Computed values

Crystal  Symmetry  Theory  Result  experiment
NiSn  P63/mmc, no. 194  r²SCAN  atomic volume 17 A^3/atom  volume 18.18 Å³/atom (diffraction)
CsSnGaCl6  P312, no. 149  r²SCAN  lowest zone-centre optic mode frequency (negative when imaginary) -49.74 cm⁻¹; mean electronic dielectric constant ε_∞ 2.847; n_∞ (orientational average) 1.687; double refraction (n_e − n_o) -0.185  -
HfTi2Cu3  P-3m1, no. 164  PET-OMat-S (machine-learned potential)  arithmetic mean of the Voigt and Reuss shear moduli 33.94 GPa; VRH-averaged elastic modulus E 93.17 GPa; elastic tensor component C11 181.2 GPa; elastic tensor component C12 91.58 GPa; elastic tensor component C13 88.41 GPa; elastic tensor component C33 197.2 GPa  -
Ca3Mg  P-6m2, no. 187  PBEsol  atomic volume 36 A^3/atom  -